formula & space group & system & method & result & experiment \\
\hline
rock-salt SnS & Fm-3m & - & RPBE & Hill shear modulus 29.51 GPa; aggregate Young's modulus Y (VRH) 73.82 GPa; elastic constant C$_{11}$ 116.2 GPa; elastic constant C$_{12}$ 15.95 GPa; elastic constant C$_{44}$ 20.38 GPa; Voigt-Reuss-Hill Poisson ratio ν$_{VRH}$ 0.251 & SnS (Pnma): shear modulus 23.1 GPa (at room temperature, from the speeds of sound, on a sintered polycrystal), Young's modulus 39.6 GPa (ultrasonic pulse echo), Poisson's ratio 0.251 (polycrystal, 97% dense, ultrasonic longitudinal and transverse speeds) \\
Ag$_{2}$PbGeS$_{4}$ & C2/m & - & PET-OMat-S (machine-learned potential) & Hill shear modulus 18.17 GPa; aggregate Young's modulus Y (VRH) 49.94 GPa; Voigt-Reuss-Hill Poisson ratio ν$_{VRH}$ 0.374; longitudinal acoustic velocity (polycrystalline average) 3.768 km s⁻¹; transverse sound velocity v$_{t}$ of the polycrystalline aggregate 1.689 km s⁻¹; θ$_{D}$ from the mean sound velocity 207.8 K & - \\
Co$_{3}$Pt$_{2}$ & C2/m & - & MACE-MPA-0 (machine-learned potential) & Hill shear modulus 101.7 GPa; aggregate Young's modulus Y (VRH) 266.5 GPa; Voigt-Reuss-Hill Poisson ratio ν$_{VRH}$ 0.310; longitudinal acoustic velocity (polycrystalline average) 5.069 km s⁻¹; transverse sound velocity v$_{t}$ of the polycrystalline aggregate 2.658 km s⁻¹; θ$_{D}$ from the mean sound velocity 375.7 K & - \\
WO3 & Pm-3m & - & r²SCAN & Hill shear modulus 136.4 GPa; aggregate Young's modulus Y (VRH) 347.8 GPa; structural energy difference relative to the P6/mmm form -0.81 meV per atom; Voigt-Reuss-Hill Poisson ratio ν$_{VRH}$ 0.275; longitudinal acoustic velocity (polycrystalline average) 7.912 km s⁻¹; transverse sound velocity v$_{t}$ of the polycrystalline aggregate 4.408 km s⁻¹ & - \\
Zr$_{2}$MoHfSi$_{4}$ & Pm & - & PET-OMat-S (machine-learned potential) & Hill shear modulus 91.38 GPa; aggregate Young's modulus Y (VRH) 228.8 GPa; Voigt-Reuss-Hill Poisson ratio ν$_{VRH}$ 0.252; longitudinal acoustic velocity (polycrystalline average) 6.227 km s⁻¹; transverse sound velocity v$_{t}$ of the polycrystalline aggregate 3.587 km s⁻¹; θ$_{D}$ from the mean sound velocity 464.5 K & - \\
Mn2FeNi9 & P4/mmm & - & SevenNet-0 (machine-learned potential) & Hill shear modulus 59.87 GPa; aggregate Young's modulus Y (VRH) 161.2 GPa; elastic constant C$_{11}$ 230.9 GPa; elastic constant C$_{12}$ 146.0 GPa; elastic constant C$_{13}$ 147.9 GPa; elastic constant C$_{33}$ 229.5 GPa & - \\
Bi$_{2}$Sb$_{2}$SeTe$_{5}$ & Cm & - & PET-MAD-S 1.6+D3(BJ) (machine-learned potential) & Hill shear modulus 15.93 GPa; aggregate Young's modulus Y (VRH) 40.29 GPa & - \\
MgZnF$_{4}$ & Cmmm & - & LDA & Hill shear modulus 41.90 GPa; aggregate Young's modulus Y (VRH) 112.2 GPa & - \\
Hg4SeTe3 & R3m & - & Stillinger-Weber (force field) & Hill shear modulus 15.23 GPa; aggregate Young's modulus Y (VRH) 41.00 GPa; elastic constant C$_{11}$ 66.84 GPa; elastic constant C$_{12}$ 34.56 GPa; elastic constant C$_{13}$ 31.89 GPa; elastic constant C$_{33}$ 68.98 GPa & - \\
SnGeSi$_{14}$ & P-42m & - & PET-OMat-S (machine-learned potential) & Hill shear modulus 55.61 GPa; aggregate Young's modulus Y (VRH) 135.6 GPa; elastic constant C$_{11}$ 136.0 GPa; elastic constant C$_{12}$ 52.66 GPa; elastic constant C$_{13}$ 52.58 GPa; elastic constant C$_{33}$ 136.9 GPa & - \\
Ga$_{2}$TeSe & R3m & - & PET-MAD-S 1.6+D3(BJ) (machine-learned potential) & Hill shear modulus 18.46 GPa; aggregate Young's modulus Y (VRH) 45.55 GPa; elastic constant C$_{11}$ 85.05 GPa; elastic constant C$_{12}$ 20.95 GPa; elastic constant C$_{13}$ 9.86 GPa; elastic constant C$_{33}$ 33.97 GPa & - \\
Cd4Zn4S7Se & P3m1 & - & Stillinger-Weber (force field) & Hill shear modulus 38.64 GPa; aggregate Young's modulus Y (VRH) 98.96 GPa; elastic constant C$_{11}$ 131.1 GPa; elastic constant C$_{12}$ 48.89 GPa; elastic constant C$_{13}$ 45.53 GPa; elastic constant C$_{33}$ 134.8 GPa & - \\
Ba$_{2}$ZrSnO$_{6}$ & P4/mmm & - & MACE-MPA-0 (machine-learned potential) & Hill shear modulus 82.97 GPa; aggregate Young's modulus Y (VRH) 207.5 GPa; Voigt-Reuss-Hill Poisson ratio ν$_{VRH}$ 0.250; longitudinal acoustic velocity (polycrystalline average) 6.234 km s⁻¹; transverse sound velocity v$_{t}$ of the polycrystalline aggregate 3.598 km s⁻¹; θ$_{D}$ from the mean sound velocity 481.8 K & - \\
Mg$_{3}$B$_{2}$Se$_{6}$ & Pnnm & - & MACE-MPA-0 (machine-learned potential) & Hill shear modulus 21.16 GPa; aggregate Young's modulus Y (VRH) 55.02 GPa; Voigt-Reuss-Hill Poisson ratio ν$_{VRH}$ 0.300; longitudinal acoustic velocity (polycrystalline average) 4.361 km s⁻¹; transverse sound velocity v$_{t}$ of the polycrystalline aggregate 2.331 km s⁻¹; θ$_{D}$ from the mean sound velocity 276.5 K & - \\
SnGe & F-43m & - & PBE & Hill shear modulus 29.08 GPa; aggregate Young's modulus Y (VRH) 71.96 GPa; energy relative to wurtzite -16.62 meV per atom; Voigt-Reuss-Hill Poisson ratio ν$_{VRH}$ 0.237; hardness (Vickers, empirical estimate) 4.392 GPa; longitudinal acoustic velocity (polycrystalline average) 3.992 km s⁻¹ & - \\
TaW$_{6}$ & Fmmm & - & EAM (force field) & Hill shear modulus 140.4 GPa; aggregate Young's modulus Y (VRH) 362.7 GPa & - \\
AgO4I & I-42m & - & MACE-MPA-0+D3(BJ) (machine-learned potential) & Hill shear modulus 5.07 GPa; aggregate Young's modulus Y (VRH) 13.67 GPa; elastic constant C$_{11}$ 40.16 GPa; elastic constant C$_{12}$ 36.14 GPa; elastic constant C$_{13}$ 13.43 GPa; elastic constant C$_{33}$ 7.98 GPa & - \\
YSc$_{2}$GaN$_{4}$ & R-3m & cell parameters taken from YSc$_{2}$InN$_{4}$ & PBEsol & Hill shear modulus 46.55 GPa; aggregate Young's modulus Y (VRH) 126.3 GPa; elastic constant C$_{11}$ 286.4 GPa; elastic constant C$_{12}$ 104.5 GPa; elastic constant C$_{13}$ 51.98 GPa & - \\
B6N5As & Cm & - & r²SCAN & Hill shear modulus 266.4 GPa; aggregate Young's modulus Y (VRH) 613.5 GPa; Voigt-Reuss-Hill Poisson ratio ν$_{VRH}$ 0.151; hardness (Vickers, empirical estimate) 40.23 GPa; longitudinal acoustic velocity (polycrystalline average) 12.58 km s⁻¹ & - \\
AlBNSb & P-6m2 & - & PBE+D3(BJ) & Hill shear modulus 31.52 GPa; aggregate Young's modulus Y (VRH) 82.20 GPa; elastic constant C$_{11}$ 306.9 GPa; elastic constant C$_{12}$ 134.0 GPa; elastic constant C$_{13}$ 6.86 GPa; elastic constant C$_{33}$ 38.38 GPa & - \\
ordered ZnS0.25Se0.25Te0.5 & P3m1 & - & Stillinger-Weber (force field) & Hill shear modulus 34.15 GPa; aggregate Young's modulus Y (VRH) 90.46 GPa; elastic constant C$_{11}$ 153.0 GPa; elastic constant C$_{12}$ 75.14 GPa; elastic constant C$_{13}$ 53.07 GPa; elastic constant C$_{33}$ 117.1 GPa & - \\
Sc3In2N5 & I4/mmm & - & PET-OMAD-S (machine-learned potential) & Hill shear modulus 121.4 GPa; aggregate Young's modulus Y (VRH) 299.5 GPa; elastic constant C$_{11}$ 374.5 GPa; elastic constant C$_{12}$ 74.73 GPa; elastic constant C$_{13}$ 121.2 GPa; elastic constant C$_{33}$ 305.7 GPa & - \\
SnGeC$_{14}$ & P-42m & - & PET-OMat-S (machine-learned potential) & Hill shear modulus 244.0 GPa; aggregate Young's modulus Y (VRH) 569.7 GPa; elastic constant C$_{11}$ 549.8 GPa; elastic constant C$_{12}$ 145.6 GPa; elastic constant C$_{13}$ 151.9 GPa; elastic constant C$_{33}$ 571.0 GPa & - \\
ZrSiO$_{4}$ & P-42$_{1}$m & - & r2SCAN+D3(BJ)-ATM & Hill shear modulus 109.6 GPa; aggregate Young's modulus Y (VRH) 285.5 GPa; elastic constant C$_{11}$ 321.4 GPa; elastic constant C$_{12}$ 177.8 GPa; elastic constant C$_{13}$ 163.3 GPa & ZrSiO4 (zircon, I41/amd): shear modulus 108.92 GPa (single crystal, 298 K, Hill average from single-crystal elastic constants, ultrasonic pulse), Young's modulus 226 GPa (ceramic, 293 K, sintered thin rods) \\
ScGaN$_{2}$ & R-3m & - & PET-MAD-S 1.6 (machine-learned potential) & Hill shear modulus 111.6 GPa; aggregate Young's modulus Y (VRH) 287.9 GPa; elastic constant C$_{11}$ 445.7 GPa; elastic constant C$_{12}$ 145.5 GPa; elastic constant C$_{13}$ 107.3 GPa; elastic constant C$_{33}$ 441.1 GPa & - \\
AgHg$_{2}$GaO$_{4}$ & P2/m & - & MACE-MPA-0 (machine-learned potential) & Hill shear modulus 12.94 GPa; aggregate Young's modulus Y (VRH) 36.85 GPa & - \\
NdAuPb & P63mc & - & MACE-MPA-0 (machine-learned potential) & Hill shear modulus 33.97 GPa; aggregate Young's modulus Y (VRH) 87.01 GPa; elastic constant C$_{11}$ 131.8 GPa; elastic constant C$_{12}$ 70.86 GPa; elastic constant C$_{13}$ 39.99 GPa; elastic constant C$_{33}$ 72.74 GPa & - \\
Sn5Si & P-3m1 & - & PET-MAD-S 1.6 (machine-learned potential) & Hill shear modulus 21.80 GPa; aggregate Young's modulus Y (VRH) 56.10 GPa; elastic constant C$_{11}$ 76.25 GPa; elastic constant C$_{12}$ 29.40 GPa; elastic constant C$_{13}$ 24.90 GPa; elastic constant C$_{33}$ 83.64 GPa & - \\
NbW$_{3}$C$_{2}$N$_{2}$ & Pmm2 & - & PET-OMat-S (machine-learned potential) & Hill shear modulus 234.8 GPa; aggregate Young's modulus Y (VRH) 575.8 GPa; Voigt-Reuss-Hill Poisson ratio ν$_{VRH}$ 0.226; longitudinal acoustic velocity (polycrystalline average) 7.002 km s⁻¹; transverse sound velocity v$_{t}$ of the polycrystalline aggregate 4.165 km s⁻¹; θ$_{D}$ from the mean sound velocity 623.4 K & - \\
SrMg$_{2}$N$_{2}$ & P-3m1 & - & PBE & Hill shear modulus 70.38 GPa; aggregate Young's modulus Y (VRH) 168.7 GPa; elastic constant C$_{11}$ 185.6 GPa; elastic constant C$_{12}$ 47.08 GPa; elastic constant C$_{13}$ 48.60 GPa & - \\
diamond-cubic Ge & - & - & PBEsol & Hill shear modulus 48.09 GPa; aggregate Young's modulus Y (VRH) 116.7 GPa; elastic constant C$_{11}$ 115.2 GPa; elastic constant C$_{12}$ 44.26 GPa; elastic constant C$_{44}$ 58.97 GPa; Voigt-Reuss-Hill Poisson ratio ν$_{VRH}$ 0.213 & shear modulus 53 GPa, Young's modulus 130.3 GPa (298 K, quasi-isotropic), C11 126 GPa (diamond, 300 K), C12 48.3 GPa (single crystal, 298 K), C44 67 GPa (cubic, single crystal, 298 K, adiabatic), Poisson's ratio 0.278 (diamond cubic, 125 to 375 K) \\
chalcopyrite CdSnP$_{2}$ & I-42d & cell parameters taken from CdSnAs$_{2}$ & PET-OMat-S (machine-learned potential) & Hill shear modulus 25.32 GPa; aggregate Young's modulus Y (VRH) 58.11 GPa; elastic constant C$_{11}$ 51.34 GPa; elastic constant C$_{12}$ 14.33 GPa; elastic constant C$_{13}$ 16.01 GPa; elastic constant C$_{33}$ 51.82 GPa & - \\